Ti5Pb3 in P63/mcm, +2.4% uniaxial strain along [0001]; HSE06; calculated band gap 0.00 eV
cubic AsCs$_2$F$_6$K in Fm$\bar{3}$m; PBEsol; Poisson's ratio (Hill average) 0.301; longitudinal speed of sound in a polycrystal 3.689 km/s; transverse speed of sound in a polycrystal 1.969 km/s; elastic Debye temperature 243.4 K
trigonal Co$_2$La$_6$Pd in P$\bar{3}$1m; r2SCAN; density 5.900 g/cm³; mean distance to the nearest neighbour 2.778 Å; lattice constant a 7.135 Å; lattice constant c 6.752 Å; mean distance from the Pd site to its 6 nearest neighbours 2.937 Å
trigonal STe$_3$VW in P3m1, on the lattice of WMoSTe3; HSE06; calculated band gap 0.00 eV
tetragonal GaIn$_2$Zr in I4/mmm; OFR2; formation energy -0.38 eV/atom
hexagonal TiW$_2$ in P6$_3$/mmc; r2SCAN; density of states within about 0.4 eV of the Fermi level 0.531 states/eV per atom
rhombohedral AlLaO$_3$, +3% shear strain between [0001] and [11-20]; HSE12s; calculated smallest direct gap 5.282 eV; median energy of the optical transitions 10.95 eV; vs experiment: unstrained AlLaO3 (R-3c): band gap 5.6 eV (single crystal, optical measurement)
C28H14O6 in P21/c, at 2 GPa; LDA; hole mass (harmonic mean over directions) 2.091 m_e
orthorhombic C$_2$H$_6$Cl$_5$TaTe in Cmc2$_1$, at 4 GPa; HLE17 (remark: doubtful); mean electron effective mass 4.47 m_e
rhombohedral Ag$_3$AsK$_3$Sb in R3m, at 6 GPa; HSE06; calculated band gap 1.46 eV
rhombohedral Au$_6$Cd in R$\bar{3}$, on the lattice of Au6Ga; PBEsol; density of states within about 0.2 eV of the Fermi level 0.287 states/eV per atom
tetragonal Ge$_6$PbSi in I$\bar{4}$; GFN1-xTB (tight binding); volume 25.7 Å³/atom
tetragonal AsCoLa in I4$_1$md; r2SCAN+rVV10 (remark: doubtful: a missing or small moment may come from starting with too little spin, or none); density of states within about 0.2 eV of the Fermi level 0.983 states/eV per atom
wolframite InTaO4 in P2/c, +1% biaxial strain in the (010) plane; PBEsol; onset of strong absorption (10 per μm) 4.018 eV; reflectance at 589 nm 16.61 %; refractive index at 589 nm 2.376; extinction coefficient at 589 nm 0.000; refractive index at 193 nm 1.857; extinction coefficient at 193 nm 1.549
monoclinic Mo$_3$Se$_6$TaTe$_2$ in Cm; r2SCAN+D3(BJ); volume 22.1 Å³/atom
V5W3Pd4 in I4mm, I4mm order with 33% unlike pairs; r2SCAN+SOC (remark: doubtful: it includes the strain energy of another functional's geometry); energy relative to the I4mm order with 50% unlike pairs -33.60 meV/atom